DFT results

Q: What does PET-OMAD-S (machine-learned potential) give for orthorhombic ordered Hf0.5Zr0.5O2 (Pban) (-1% biaxial strain in the (100) plane)?
A: The average volume per atom is 11 Å^3/atom.

Task: estimate the SevenNet-0 (machine-learned potential) result for orthorhombic FeNaAsO4 (Pnma) (remark: not the ground state).
Answer: average volume per atom 13 Å^3/atom

Task: estimate the PET-OMat-S (machine-learned potential) result for tetragonal lithium vanadium selenide (Li2VSe2) (P-4m2) (P-4m2 order with 33% unlike pairs).
Answer: average volume per atom 20 Å^3/atom

Q: What does PET-OMat-S (machine-learned potential) give for monoclinic scandium indium aluminum nitride (Sc2InAlN4) (C2/m)?
A: The average volume per atom is 11 Å^3/atom.

Task: estimate the PBEsol result for rhombohedral Sn2RbP3O12 (R-3).
Answer: average volume per atom 14 Å^3/atom
When Sn2RbP3O12 (R-3) is measured, the volume is 13.39 Å³/atom (293 K, diffraction).

Q: What does r2SCAN give for monoclinic Ba-Hg-Pb compound BaHgPb (C2/m) (+3% biaxial strain in the (001) plane)?
A: The average volume per atom is 35 Å^3/atom.

Task: estimate the PET-MAD-S 1.6 (machine-learned potential) result for hexagonal bismuth chloride (BiCl3) (P63/m).
Answer: average volume per atom 26 Å^3/atom
As measured, BiCl3 (Pna21) has a volume of 27.58 Å³/atom (diffraction).

Task: estimate the MACE-MPA-0 (machine-learned potential) result for orthorhombic ordered Al0.75In0.25P (Amm2) (Imm2 order).
Answer: average volume per atom 22 Å^3/atom

Task: estimate the EAM (force field) result for tetragonal Co-Al-Cu compound CoAl3Cu2 (P4mm) (at 1.5 GPa).
Answer: average volume per atom 14 Å^3/atom

Q: What does PBE+U give for monoclinic calcium lanthanum chromium oxide (CaLaCr2O6) (Pc)?
A: The average volume per atom is 12 Å^3/atom.

Q: What does PBEsol give for hexagonal CaTeO4 (P6222)?
A: The average volume per atom is 18 Å^3/atom.
When CaTeO4 (Pna21) is measured, the volume is 16.87 Å³/atom (293 K, diffraction).

Q: What does PBEsol give for orthorhombic ordered Ga0.25Al0.75Sb (Pmm2)?
A: The average volume per atom is 28 Å^3/atom.

Q: What does rev-vdW-DF2 give for orthorhombic ScBN2 (Cmm2)?
A: The average volume per atom is 13 Å^3/atom.

Q: What does r2SCAN give for orthorhombic SnSi3C2Ge2 (Pmm2) (+1% biaxial strain in the (001) plane)?
A: The average volume per atom is 17 Å^3/atom.

Task: estimate the PBE result for tetragonal Sr-Al compound SrAl4 (I4/mmm) (-1.5% uniaxial strain along [001]).
Answer: average volume per atom 22 Å^3/atom

Q: What does LDA give for ZrSi2O6 (C222)?
A: The average volume per atom is 17 Å^3/atom.

Q: What does PET-OMAD-S (machine-learned potential) give for Cd2SeTe (R-3m)?
A: The average volume per atom is 25 Å^3/atom.

Q: What does PBE give for cubic indium aluminum oxide (InAlO3) (Pm-3m)?
A: The average volume per atom is 10 Å^3/atom.

Task: estimate the PBE+D3(BJ) result for hexagonal SbVC2 (P63mc).
Answer: average volume per atom 16 Å^3/atom

Q: What does MACE-MPA-0 (machine-learned potential) give for cubic SrTiO3 (Pm-3m) (started as Pm-3m)?
A: The average volume per atom is 12 Å^3/atom.
In experiments on it, the volume is 11.85 Å³/atom (diffraction).

Task: estimate the WC result for SiC (P3m1).
Answer: average volume per atom 11 Å^3/atom
As measured, SiC (R3m) has a volume of 10.35 Å³/atom (diffraction).

Q: What does Stillinger-Weber (force field) give for zinc-blende CdS (F-43m)?
A: The average volume per atom is 25 Å^3/atom.
In the lab, it shows a volume of 24.81 Å³/atom (diffraction).

Task: estimate the PBE result for Ba4PdO6 (R-3c) (+0.8% biaxial strain in the (10-10) plane).
Answer: average volume per atom 18 Å^3/atom

Q: What does PBE give for monoclinic lanthanum iron aluminum oxide (La2FeAlO6) (C2/m)?
A: The average volume per atom is 12 Å^3/atom.